First-principles data

* ZrSiO4 (I41/amd): hybrid DFT (HSE06) theoretical least direct gap 6.79 eV
* orthorhombic SiS2 (Ibam): DFT (r2SCAN) volume 26.6 Å³ per atom [measured: volume = 24.65 Å³/atom (diffraction)]
* Pb1 Pd1 Ti1 (100) (F-43m): r²SCAN+rVV10 surface energy 1.64 J/m²
* Ca1 F1 La1 S2 (P4/nmm): DFT (r2SCAN) net moment 0.00 μB per atom